DFT results

orthorhombic RuPt3Cu2Al2 [Fmmm] by DFT-r2SCAN (remark: doubtful: the cell and its end members may not have kept one structure) => energy of mixing from Pt2CuAl and Ru2CuAl in the P4/mmm structure 24.05 meV/atom
NaTaN2 [I-42d] by r2SCAN+D3(BJ)-ATM => calculated widest gap near the Fermi level 3.123 eV, calculated gap between filled and empty levels 3.123 eV
HfZrPd4In2 [P-6m2], (11-20) surface, 11.2 Å film by DFT-r2SCAN => density of states within about 0.2 eV of the Fermi level 0.671 states/eV per atom
trigonal TiSnS4 [P-3m1], neutral S vacancy defect (site 1 of 4), cell size N_atoms = 36 by PBEsol+DMFT => largest lasting moment of a d shell in the paramagnet 0.333 μB, largest instantaneous moment of a d shell 1.464 μB
trigonal Y6CuBi2 [P31m], neutral Bi self-interstitial, 27-atom supercell, referenced to the pure elements by DFT-HSE06 (remark: doubtful: it includes the strain energy of another functional's geometry) => formation energy -0.23 eV
tetragonal In2SbSe (110) surface [P4/mmm], t_film = 11.9 Å by DFT-r2SCAN => mean distance to the nearest neighbour 2.876 Å, distance between the film's outermost nuclei 9.580 Å, shortest distance between two atoms 2.768 Å
tetragonal Tl2SeCl2Br4 (101) surface [I4/m], t_film = 11.6 Å by EV93 => electron affinity 4.11 eV
monoclinic Na2Pb2S3 [C2/m] by DFT (LDA) => hole mass (harmonic mean over directions) 0.400 m_e
Mg2Zn4S5Se [Cm], neutral S vacancy (site 5 of 5), 36-atom cell by DFT (LDA) => calculated widest gap near the Fermi level 2.117 eV, calculated gap between filled and empty levels 2.117 eV
tetragonal FeCo2Al4 [I4/mmm] by DFT-PBEsol => lattice constant a 5.619 Å, lattice constant c 5.636 Å
rhombohedral SrIn2P2 [R-3m], Zn substitutional on In, 1/14 substitution by DFT-r2SCAN (remark: doubtful) => substitution energy 0.53 eV
orthorhombic K3Na2I5 [Immm] by DFT-r2SCAN => volume 40.3 Å³/atom
monoclinic Na2GaI3 [C2/m] by RS-DDH => calculated widest gap near the Fermi level 3.956 eV, calculated gap between filled and empty levels 3.956 eV
tetragonal TiTaNb2N4 (110) surface [P4mm], t_film = 8.6 Å by DFT-r2SCAN => work function 2.87 eV
hexagonal HfPdIn (10-10) surface [P-62m], t_film = 6.6 Å by r2SCAN+SOC => work function 4.23 eV
Al8Si [I4/mmm], Cd substituting for Al (next to 10 Al and 2 Si), 1 in 64 by DFT-HSE06 => density of states within about 0.4 eV of the Fermi level 0.362 states/eV per atom
Mg3Au2Zn4 [C2/m], (010) surface, 8.5 Å film by N12 (remark: doubtful: it includes the strain energy of another functional's geometry) => surface energy 1.04 J/m2
Mg3ZnTe4 [Cm] by MACE-MPA-0 (machine-learned potential) => volume 33.4 Å³/atom
trigonal NbMoCu2Al8 [P312] by DFT-PBEsol => density of states within about 0.4 eV of the Fermi level 0.607 states/eV per atom
wurtzite ZnTe by DFT-HSE06 => calculated widest gap near the Fermi level 2.338 eV, calculated gap between filled and empty levels 2.338 eV [lab value: ZnTe (P63mc): band gap = 2.3 eV (nanostructure, micro-photoluminescence of single nanowires at room temperature)]
orthorhombic MnGaB (110) surface [Cmmm], t_film = 5.5 Å by PBEsol+DMFT => largest lasting moment of a d shell in the paramagnet 2.557 μB, largest instantaneous moment of a d shell 2.969 μB
HfAgZn, (10-10) film, about 13 Å thick (on the ordered crystal's own axes) by DFT-PBEsol => lattice constant a 2.954 Å, lattice constant b 7.744 Å, mean distance to the nearest neighbour 2.739 Å, height between the outermost atoms 11.97 Å
hexagonal BaPt2Cu3 [P6/mmm] by PET-OMAD-S (machine-learned potential) => volume 17.4 Å³/atom
B2 VTc (110) surface, t_film = 4.2 Å by v2-sregTM => work function 4.60 eV
In4GaAs4Sb [Cm], neutral As vacancy (site 2 of 4), 30-atom cell by DFT-HSE06 => calculated gap between filled and empty levels 0.000 eV
orthorhombic RuAl2 [Fddd], P substitutional on Ru, 1/8 substitution by PBEsol+DMFT => largest lasting moment of a d shell in the paramagnet 0.000 μB, largest instantaneous moment of a d shell 1.405 μB
Sc3NiAl3Si2, (10-10) film, about 11 Å thick (on the ordered crystal's own axes), with Y for the outermost Sc by DFT-r2SCAN => density of states within about 0.2 eV of the Fermi level 0.266 states/eV per atom
trigonal La6Ni2In2SbS13 [P3] by optB88-vdW (remark: not the ground state; doubtful: the cell's symmetry or starting geometry may have kept it from a lower structure) => calculated gap between filled and empty levels 0.000 eV
monoclinic Zn4SnSi3P8 [C2] by DFT-HSE06 => mean distance from Sn to its 4 nearest neighbours 2.472 Å, mean distance from Si to its 4 nearest neighbours 2.263 Å
orthorhombic Fe5AgPt3Ni [Pmm2] by EAM (force field) => elastic Debye temperature 266.0 K
HfNbPtS6 [P3m1], neutral Pt-on-Nb antisite, 36-atom cell, from the pure elements by rVV10 => formation energy 2.61 eV
HfSb2 [P4/nmm], neutral Sb-on-Hf antisite, 24-atom cell by optB86b-vdW => density of states within about 0.4 eV of the Fermi level 0.391 states/eV per atom